CoIrPt₄ [C2/m] was studied in WC, where its net moment equals 0.50 μB per atom.
PtZn₃ [P6₃/mmc] was studied in r2SCAN, where its volume equals 14.0 Å³ per atom.
MgCuAl [I4mm] (using the MgZnAl cell parameters) was studied in rev-vdW-DF2 (remark: doubtful), where its mean Fermi velocity equals 9.664 10⁵ m/s.
Within PET-OMat-S (machine-learned potential), ZrPtNiGa [P-6m2] is found to have a bulk modulus of 158 GPa.
Sn5PbSiO8 [Imm2] was studied in r2SCAN (remark: doubtful), where its hole mass (harmonic mean over directions) equals 1.426 m_e.
Sc2Si [I4/mcm] was studied in WC, where its density of states within about 0.2 eV of the Fermi level equals 1.553 states/eV per atom.
PbWF₆ [P312] was studied in SCAN+rVV10, where its volume equals 16.1 Å³ per atom.
CuZn2AlS4 [I-42m] was studied in PET-OMAD-S (machine-learned potential), where its elastic constant C44 equals 47.36 GPa, its Poisson's ratio (Hill average) equals 0.316, its longitudinal speed of sound in a polycrystal equals 5.687 km/s, its transverse speed of sound in a polycrystal equals 2.948 km/s and its elastic Debye temperature equals 370.5 K.
Within r²SCAN+D3(BJ), Al₃ScO₆ [R3̄] is found to have a static permittivity of 38.7.
ordered Sc₀.₈In₀.₂N [Immm] was studied in r2SCAN, where its energy of formation equals -1.72 eV per atom.
Within r2SCAN, ordered BaZn₂AlSi₀.₅Ge₀.₅ [Amm2] (-2.25% strain along the [001] axis, no transverse cell relaxation) (remark: without LO-TO splitting) is found to have a top optical phonon of 346 cm⁻¹.
Within r2SCAN, Al4NPSb2 [Pm] is found to have a density of states within about 0.2 eV of the Fermi level of 0.100 states/eV per atom.
Within r2SCAN, Pd₅Pb₇ [I4mm] is found to have a density of 11.79 g/cm³, a mean distance to the nearest neighbour of 2.811 Å, a lattice constant a of 9.126 Å, a lattice constant c of 6.705 Å and a mean distance from the Pb site to its first shell of neighbours of 3.021 Å.
Pt [Fm-3m] (+0.75% biaxial strain in the (111) plane) was studied in PET-OMAD-S (machine-learned potential), where its energy relative to the unstrained cell equals 1.213 meV/atom and its mean in-plane stress, positive in tension equals 1.747 GPa.
TiNb₂ [Fd3̄m] (using the TiW₂ cell parameters) was studied in HSE06, where its density of states within about 0.2 eV of the Fermi level equals 1.483 states/eV per atom.
Si [C2/m] (ε_biax = +4.5% in the (001) plane) was studied in PBEsol, where its volume equals 22.0 Å³ per atom. When unstrained Si (Fd-3m) is measured, the volume is 20.02 Å³/atom (diffraction).